## MgTe (#225)
GGA-PBEsol results
atomic volume: 26 Å3/atom
observed: MgTe (P63mc): volume 32.42 Å³/atom (diffraction)

## LiAlSe2 (#166)
PET-OMat-S (machine-learned potential) results
E_form: -1.0 eV per atom

## ordered Mg0.4Hg0.2Zn0.4Te (#160), at p = 1 GPa
HSE results
unit-cell edge length a: 4.457 Å
c-axis length: 54.79 Å
theoretical density: 5.380 g cm⁻³
average nearest-neighbor distance: 2.710 Å
minimum first-shell coordination distance d_min of Hg: 2.786 Å
maximum first-shell bond length around mercury: 2.799 Å

## Pt8Pd3Au (#12)
EAM (force field) results
transverse sound velocity v_t of the polycrystalline aggregate: 1.709 km/s
Debye temperature from elastic constants: 233.2 K

## ordered In0.4Al0.6As0.8Sb0.2 (#8), same cell size and shape as In2Al3P4Sb
evGW0@r2SCAN results
calculated bandgap energy: 1.8 eV

## CdSnGeO2Br2 (#8)
r2SCAN+rVV10 results
atomic volume: 22 Å3/atom

## Sr2Pd3Ge (#166)
r²SCAN results
remark: without LO-TO splitting
top zone-centre optical mode: 190 1/cm

## Zn2CdGe3As6 (#5)
r2SCAN-L results
electronic density of states near the Fermi level (within about 0.4 eV): 0.117 states/eV per atom